Computed values

Zn5Cu4 in I4/mmm, no. 139, at 16 GPa
functional: r2SCAN
lattice constant a: 7.784 Å
lattice constant c: 3.398 Å
density: 9.373 g/cm³
mean distance to the nearest neighbour: 2.485 Å
shortest distance from Cu to its first shell of neighbours: 2.483 Å
longest distance from Cu to its first shell of neighbours: 2.598 Å

ScAgCuIn in F-43m, no. 216, +1% biaxial strain in the (001) plane
functional: r2SCAN
density: 7.725 g/cm³
mean distance to the nearest neighbour: 2.849 Å
shortest distance from Sc to its first shell of neighbours: 2.849 Å
longest distance from Sc to its first shell of neighbours: 2.849 Å
strain normal to the (001) plane: -1.384 %

GaPbIO6 in P312, no. 149, +0.5% biaxial strain in the (0001) plane
functional: r2SCAN
energy relative to the unstrained cell: 0.568 meV/atom
mean in-plane stress, positive in tension: 1.304 GPa

Sb2SnSe5 in P1, no. 1
functional: rVV10
lowest optical phonon at the zone centre (negative if imaginary): 33.39 cm⁻¹

CaMg2SeS2 in Immm
functional: HSE06
calculated band gap: 3.73 eV

AgSbS in Pmn21, no. 31
functional: HSE06
density of states within about 0.2 eV of the Fermi level: 0.266 states/eV per atom
shear modulus (Hill average): 12.26 GPa
Young's modulus (Hill average): 34.14 GPa
Poisson's ratio (Hill average): 0.393
longitudinal speed of sound in a polycrystal: 3.337 km/s
transverse speed of sound in a polycrystal: 1.403 km/s

Mn7S3Te4 in Imm2, no. 44
functional: PBEsol
remark: not the ground state
lowest optical phonon at the zone centre (negative if imaginary): 26.19 cm⁻¹

ε-Ag3Sn in Pmmn, -1% biaxial strain in the (001) plane
functional: r2SCAN
volume: 18.7 Å³ per atom
observed: unstrained Ag3Sn (Pmmn): volume 18.49 Å³/atom (diffraction)